DFT results

| compound | space group | system | theory | result | experiment |
|---|---|---|---|---|---|
| CdZn<sub>2</sub>Te<sub>3</sub> | C222<sub>1</sub> | +2.25% biaxial strain parallel to (100) | rev-vdW-DF2 | computed E<sub>g</sub> (direct) 0.688 eV | - |
| copper(I) sulfide | Pn-3m | - | revPBE | computed E<sub>g</sub> (direct) 1.820 eV | Cu2S (γ): smallest direct gap 1.7 eV (film, 300 K, transmission and reflection) |
| Sc<sub>2</sub>AlN<sub>3</sub> | Immm | - | optB88-vdW | hole effective mass (harmonic mean over directions) 0.399 m_e | - |
| HfSi3N4 | P4/mmm | - | DFT (PBEsol) | crystallographic density D<sub>x</sub> 5.528 g/cm3; average nearest-neighbour interatomic distance 1.966 Å; a-axis lattice constant 2.911 Å; unit cell dimension c 11.30 Å; mean bond length between the Si site and its 6 nearest neighbours 2.165 Å | - |
| cubic rubidium hexafluorosilicate | Fm-3m | - | DFT (PBE) | a-axis lattice constant 8.638 Å; crystallographic density D<sub>x</sub> 3.225 g/cm3; average nearest-neighbour interatomic distance 2.023 Å; shortest Rb–neighbor distance in the first coordination shell 3.086 Å; maximum distance from Rb to its first-shell neighbors 3.086 Å | a = 8.47 Å (J1_1 (K2PtCl6 type), diffraction), density 3.332 g/cm³ (293 K) |
| Bi<sub>4</sub>Sb<sub>2</sub>Te<sub>5</sub>Se | P3m1 | +3% biaxial strain parallel to (0001), zero out-of-plane strain | PBEsol+D3(BJ) | computed electronic band gap 0.00 eV | - |
| lutetium tantalate | P-4m2 | - | DFT (PBEsol) | lowest Γ-point phonon frequency excluding acoustic modes (imaginary reported as negative) -144.8 1/cm; ε<sub>∞</sub> (isotropic average) 5.831; direction-averaged n(0) 2.415; Δn (n<sub>e</sub> − n<sub>o</sub>) -0.279 | LuTaO4 (M'-type fergusonite, P2/a, P2/c): electronic permittivity 4.18 (ceramic, 300 K, infrared reflectivity fit) |
| RbGaTe<sub>2</sub> | P6<sub>3</sub>/mmc | - | DFT (r2SCAN) | V/N 32.7 Å3/atom | - |
| NbWMo | Fmm2 | +2.4% biaxial strain parallel to (001) | PET-OMat-S (machine-learned potential) | strain energy E<sub>s</sub> 18.80 meV/atom; average of the two in-plane principal stresses (tension taken as positive) 7.295 GPa | - |
| LiAu2 | P-3m1 | +3.6% biaxial strain in the (0001) plane, other dimensions held | DFT (LDA) | average DOS within approximately ±0.2 eV of the Fermi level 0.262 states/eV per atom; Fermi velocity averaged over the Fermi surface 11.48 10⁵ m/s | - |
| Ba<sub>2</sub>ZrMoO<sub>6</sub> | Fm-3m | uniaxial strain ∥ [111]: -3.6%, transverse dimensions constant | DFT (LDA) | average DOS within approximately ±0.2 eV of the Fermi level 0.357 states/eV per atom; strain energy E<sub>s</sub> 17.69 meV/atom; axial stress under uniaxial loading (tensile positive) -12.37 GPa | - |
| CsKH<sub>6</sub>SnO<sub>6</sub> | R3 | +3% biaxial strain parallel to (0001) | DFT (PBE) | computed electronic band gap 3.37 eV | - |
| stannite CFTS | - | - | DFT (r2SCAN) | maximum local spin moment 3.334 μB | - |
| IrCoNi<sub>2</sub>Si<sub>4</sub> | Pm | +2.4% biaxial strain parallel to (001) | DFT (PBEsol) | V/N 12.7 Å3/atom | - |
| Pd<sub>3</sub>Ag<sub>3</sub>Sn<sub>2</sub> | Pmm2 | - | PET-OMat-S (machine-learned potential) | Voigt–Reuss–Hill shear modulus 26.11 GPa; VRH Young's modulus 72.44 GPa | - |
| Cu<sub>3</sub>Co | Cmmm | - | SevenNet-l3i5 (machine-learned potential) | lowest Γ-point phonon frequency excluding acoustic modes (imaginary reported as negative) -66.47 1/cm | - |
| pyrite-type platinum dibismuthide | - | - | PET-OMAD-S (machine-learned potential) | longitudinal wave velocity of the polycrystalline aggregate 3.043 km s⁻¹; isotropic aggregate V<sub>S</sub> 1.427 km s⁻¹; Debye temperature from elastic constants 163.0 K | Debye temperature 199 K (cubic beta phase, single crystal, calorimetric, relaxation calorimetry) |
| Mn<sub>2</sub>SnS<sub>4</sub> | Cmmm | +1.2% biaxial strain parallel to (001) | DFT (PBEsol) | maximum distance from S to its first-shell neighbors 2.583 Å; ε<sub>⊥</sub> (normal to the (001) plane) -0.591 % | - |
| ordered Hf<sub>0.125</sub>Ti<sub>0.875</sub>Si | Cm | -2.4% uniaxial deformation along [010] | PET-OMat-S (machine-learned potential) | V/N 15.1 Å3/atom | - |
| Zn2SSe | P-4m2 | - | revPBE | V/N 23.1 Å3/atom | - |
| SnMoS<sub>4</sub> | P-6m2 | - | DFT (LDA) | enthalpy of formation -0.59 eV atom⁻¹ | - |
| La<sub>2</sub>MoO<sub>6</sub> | P-31m | - | vdW-DF-C09 | computed E<sub>g</sub> (direct) 1.607 eV | La2MoO6 (I-42m): band gap 3.65 eV (powder, absorption edge from reflection spectrum) |
| HfTaAl<sub>3</sub>C<sub>4</sub> | P-6m2 | +1.6% uniaxial deformation along [1-100] | SevenNet-l3i5 (machine-learned potential) | V/N 11.6 Å3/atom | - |
| rutile MgF2 | P42/mnm | at 2.5 GPa | GW (G0W0@PBE) | computed E<sub>g</sub> (direct) 11.67 eV | MgF2 (P42/mnm) at ambient pressure: band gap 12.2 eV |